Simulation summary

CuAlC$_{2}$O$_{6}$ (space group R$\bar{3}$) (under biaxial strain of +0.75% in the (0001) plane) was studied in MACE-MPA-0 (machine-learned potential) (remark: without LO-TO splitting), where its highest Γ-point phonon frequency equals 1348 cm⁻¹.
Within DFT (PBE), NaBiRu$_{2}$O$_{6}$ (space group R3) is found to have a near-Fermi-level density of states (DOS, window half-width ≈ 0.2 eV) of 0.475 states/eV per atom, a spin polarization ratio near the Fermi energy of -38.58 % and a ΔE (vs. P4mm phase) of -38.46 meV atom⁻¹.
Sn4S3SeTe4 (space group P3m1) (+3.6% shear strain between [11-20] and [1-100]) was studied in PBE+D3(BJ), where its mean nearest-neighbour distance equals 2.754 Å, its minimum first-shell distance around Te equals 2.922 Å and its longest Te–X distance (X = first-shell neighbor) equals 2.944 Å.
willemite-II trisilicon tetranitride (space group I$\bar{4}$3d) (under biaxial strain of +3% in the (001) plane) was studied in PET-OMAD-S+D3(BJ) (machine-learned potential), where its mean atomic volume equals 9.7 Å^3/atom. Experiment gives unstrained Si3N4 (P63/m) a volume of 10.40 Å³/atom (295 K, diffraction).
Within DFT (PBEsol), CuAl (space group P4/mmm) (on the lattice of TiAl) is found to have a near-Fermi-level density of states (DOS, window half-width ≈ 0.2 eV) of 0.424 states/eV per atom.
Within LAK, rock-salt barium monoselenide (space group Fm$\bar{3}$m) (remark: without LO-TO splitting) is found to have a highest Γ-point phonon frequency of 106 cm⁻¹. Measurements on it find a highest zone-centre phonon of 100 cm⁻¹ (infrared reflection TO mode).
InAl3O6 (space group R3) (-2% biaxial strain in the (0001) plane) was studied in DFT (PBEsol), where its cell parameter a equals 4.865 Å, its c-axis length equals 13.49 Å, its D$_{calc}$ equals 5.254 g/cm3, its mean nearest-neighbour distance equals 1.878 Å, its minimum first-shell distance around In equals 2.046 Å and its longest In–X distance (X = first-shell neighbor) equals 2.264 Å.
TiSiC2 (space group P-4m2) was studied in DFT (PBE), where its elastic modulus C$_{13}$ equals 128.6 GPa, its elastic modulus C$_{33}$ equals 293.1 GPa, its elastic modulus C$_{44}$ equals 53.77 GPa, its Poisson's ratio from the Hill-averaged bulk and shear moduli equals 0.346, its v$_{L}$ (polycrystal) equals 8.669 km/s and its aggregate shear-wave velocity V$_{S}$ equals 4.202 km/s.
La$_{4}$Mn$_{3}$FeSi$_{4}$ (space group Pmm2) (under biaxial strain of +1.5% in the (001) plane) was studied in LAK, where its total magnetic moment per atom equals 0.85 μ_B/atom.
Within DFT (PBEsol), NaLiHgTe2 (space group P-4m2) is found to have a D$_{calc}$ of 5.352 g/cm3, a mean nearest-neighbour distance of 2.897 Å, a cell parameter a of 4.737 Å, a c-axis length of 6.715 Å and a ⟨d$_{NN}$⟩ (Li site, 8-fold coordination) of 3.144 Å.
tungsten monophosphide (space group P$\bar{6}$m2) was studied in DFT (PBEsol), where its near-Fermi-level density of states (DOS, window half-width ≈ 0.2 eV) equals 0.374 states/eV per atom and its average Fermi velocity equals 6.938 10⁵ m/s.
Bi$_{3}$SbSe$_{3}$Te$_{3}$ (space group Cm) (under biaxial strain of +3% in the (001) plane) was studied in DFT-LDA, where its elastic strain energy equals 9.684 meV atom⁻¹ and its average in-plane stress (tensile positive) equals 1.642 GPa.
BaCdSb2 (space group I4/mmm) (-3% biaxial strain in the (001) plane) was studied in RPBE, where its mean atomic volume equals 33.0 Å^3/atom.
Within DFT (PBE), Sb2AlP2As (space group P3m1) (remark: without LO-TO splitting) is found to have a highest Γ-point phonon frequency of 489 cm⁻¹.
Within PET-OMat-S (machine-learned potential), KRuMnAs$_{2}$ (space group I$\bar{4}$m2) (remark: without LO-TO splitting) is found to have a highest Γ-point phonon frequency of 268 cm⁻¹.
Pt$_{8}$In$_{2}$Se (space group P4/mmm) was studied in PET-OMat-S (machine-learned potential), where its enthalpy of formation equals -0.23 eV/atom.
Within DFT (PBEsol), Ga$_{4}$NPAs$_{2}$ (space group C2) is found to have a mean atomic volume of 18.6 Å^3/atom.
HfZrS$_{3}$O (space group Amm2) was studied in DFT (PBE), where its mean atomic volume equals 19.8 Å^3/atom.
ordered ZrSe$_{1.5}$Te$_{0.5}$ (space group Cm) (under biaxial strain of -1% in the (100) plane) was studied in PBE+D3(BJ), where its mean atomic volume equals 25.1 Å^3/atom.
Within HSEsol, alpha-quartz GeO2 (space group P3121) is found to have a theoretical E$_{g}$ (direct) of 5.293 eV. In the lab, GeO2 (P3121) shows a band gap of 6.6 eV (hexagonal, quartz type).
zinc-blende CdS (space group F-43m) was studied in SevenNet-l3i5 (machine-learned potential), where its G$_{H}$ equals 15.32 GPa, its E$_{VRH}$ equals 41.95 GPa, its elastic modulus C$_{11}$ equals 65.21 GPa, its elastic modulus C$_{12}$ equals 47.35 GPa, its elastic modulus C$_{44}$ equals 21.99 GPa and its Poisson's ratio from the Hill-averaged bulk and shear moduli equals 0.369. In the lab, CdS (P63mc) shows a shear modulus of 15 GPa, a Young's modulus of 45 GPa and a Poisson's ratio of 0.38.
Nb5As4 (space group I4/m) was studied in AM05, where its enthalpy of formation equals -0.65 eV/atom.
Cu$_{2}$InAlO$_{4}$ (space group P$\bar{3}$m1) (under biaxial strain of +1.6% in the (0001) plane) was studied in SevenNet-0+D3(BJ) (machine-learned potential), where its elastic strain energy equals 3.723 meV atom⁻¹ and its average in-plane stress (tensile positive) equals 3.079 GPa.
Within DFT (PBEsol), TiVO$_{4}$ (space group P2$_{1}$/c) (under biaxial strain of -1% in the (001) plane) is found to have a near-Fermi-level density of states (DOS, window half-width ≈ 0.4 eV) of 0.445 states/eV per atom, a spin polarization ratio near the Fermi energy of 77.18 %, a maximum local spin moment of 0.907 Bohr magnetons, an elastic strain energy of 2.764 meV atom⁻¹ and an average in-plane stress (tensile positive) of -4.103 GPa.